PET-OMAD-S (machine-learned potential) predicts that PtMgPb in Imma has a lowest optical phonon at the zone centre (negative if imaginary) of -41.27 cm⁻¹.

r²SCAN0 gives Li2VNbO6 in Amm2 a calculated smallest direct gap of 4.898 eV.

PET-MAD-S 1.6 (machine-learned potential) predicts that HfSiC2 in P63mc has a lowest optical phonon at the zone centre (negative if imaginary) of 63.27 cm⁻¹.

PET-OMAD-S (machine-learned potential) gives Ge13Si3 in Cm (-1.5% uniaxial strain along [010]) a volume of 22 Å³ per atom.

DFT (PBE) gives GaAlO3 in Cm (-2.25% biaxial strain in the (100) plane) a calculated smallest direct gap of 3.453 eV. Measurements on GaAlO3 (alloy, R-3c) find a band gap of 6.45 eV (film, XPS energy-loss onset).

DFT (PBEsol) predicts that lutetium(III) oxide (Lu2O3) in P-3m1 has a calculated band gap of 4.1 eV. When Lu2O3 (Ia-3) is measured, the band gap is 5.5 eV.

RPBE gives AuCuCo2As2 in P-4m2 a density of states within about 0.2 eV of the Fermi level of 0.846 states/eV per atom.

vdW-DF-C09 predicts that Pt2Se3Te in P3m1 (-2.4% biaxial strain in the (0001) plane) has a volume of 21 Å³ per atom.

PBE+D3 gives CdGeAs2 in P3m1 (at 2 GPa) a volume of 25 Å³ per atom.

DFT (PBE) gives CuSn4 in Ccce (+1.5% biaxial strain in the (010) plane) (remark: doubtful) a density of states within about 0.2 eV of the Fermi level of 0.498 states/eV per atom and an energy relative to the unstrained cell of 3.554 meV/atom.

rev-vdW-DF2 gives FeZnTe2 in P-4m2 (+1.2% biaxial strain in the (001) plane) (remark: doubtful) a density of states within about 0.4 eV of the Fermi level of 0.805 states/eV per atom.

DFT (PBEsol) predicts that TaCr3Si4 in R3 (+2% uniaxial strain along [0001]) has a density of states within about 0.2 eV of the Fermi level of 0.897 states/eV per atom, an energy relative to the unstrained cell of 4.580 meV/atom and a uniaxial stress, positive in tension of 5.761 GPa.

DFT (PBE) predicts that HfZr3O8 in I-42m (-2.4% biaxial strain in the (001) plane) has a strain normal to the (001) plane of 1.211 %.

PET-MAD-S 1.6+D3(BJ) (machine-learned potential) predicts that indium(II) telluride (InTe) in C2/m (remark: doubtful: it relaxed to a cell whose proportions differ from the given one's by over 8%) has a formation energy of -0.4 eV per atom. As measured, InTe (I4/mcm) has a formation enthalpy of -71.2 kJ/mol (298.15 K, direct synthesis in a calorimetric bomb).

PW91 gives Pt2NiCu9 in P4/mmm (-3% biaxial strain in the (110) plane, other dimensions held) an energy relative to the unstrained cell of 29.27 meV/atom and a mean in-plane stress, positive in tension of -13.63 GPa.

MACE-MPA-0 (machine-learned potential) predicts that Au3In5Sn3Sb in Amm2 has a lowest optical phonon at the zone centre (negative if imaginary) of 17.78 cm⁻¹.

PET-OMAD-S (machine-learned potential) gives H2HfWO6 in R-3 (remark: without LO-TO splitting) a highest zone-center phonon of 1311 cm⁻¹.

MACE-MPA-0 (machine-learned potential) gives Ga2Al3N4As in Imm2 an elastic Debye temperature of 540.1 K.

PBE0@PBE gives β-platinum diiodide (+4.5% shear strain between [100] and [010]) a calculated band gap of 2.3 eV.

DFT (PBE) predicts that a two-dimensional (2D) nanosheet of zirconium(IV) sulfide (ZrS2) (+2% uniaxial strain along a shortest lattice vector) has an ionization energy of 6.4 eV.

DFT (PBEsol) gives Sr2TiZrO6 in P4/mmm a density of 5.228 g/cm³, a mean distance to the nearest neighbour of 2.134 Å, a lattice constant a of 4.036 Å, a lattice constant c of 8.002 Å and a mean distance from the Zr site to its 6 nearest neighbours of 2.043 Å.

PBE0 predicts that cubic lutetium digermanate has a calculated band gap of 6.0 eV.

DFT (PBE) predicts that CuSnF6 in R-3 has a magnetic moment of 0.1 μB per atom.

HSE06 hybrid DFT predicts that GaInN2 in R-3m has a calculated band gap of 1.7 eV. When In0.5Ga0.5N (alloy, wurtzite, P63mc) is measured, the band gap is 1.75 eV (film, 295 K, optical absorption).

DFT (PBEsol) gives Al2PAs in R3m an electron effective mass of 0.31 electron masses.

DFT (PBEsol) gives HgCdSeTe in Pm an energy relative to the Pmm2 order of -1.107 meV/atom.

DFT (PBEsol) predicts that CsMgBiH6 in P3m1 (remark: without LO-TO splitting) has a highest zone-center phonon of 1585 cm⁻¹.

PET-OMat-S (machine-learned potential) predicts that InBN2 in P3m1 (remark: without LO-TO splitting) has a highest zone-center phonon of 1128 cm⁻¹.

MS2 gives Ge4S2SeTe in Pm a hole mass (harmonic mean over directions) of 0.616 m_e.

PET-OMat-S (machine-learned potential) gives TiFeO3 in R3c (+2.25% biaxial strain in the (0001) plane) a volume of 11 Å³ per atom. Measurements on unstrained TiFeO3 (R-3) find a volume of 10.53 Å³/atom (diffraction).

GFN1-xTB (tight binding) gives dhcp elemental silver (+2.4% biaxial strain in the (0001) plane) a volume of 19 Å³ per atom. Measurements on unstrained Ag (P63/mmc) find a volume of 18.04 Å³/atom (diffraction).

SevenNet-l3i5+D3(BJ) (machine-learned potential) gives Sn3Ge3N8 in Pm (remark: without LO-TO splitting) a highest zone-center phonon of 836 cm⁻¹.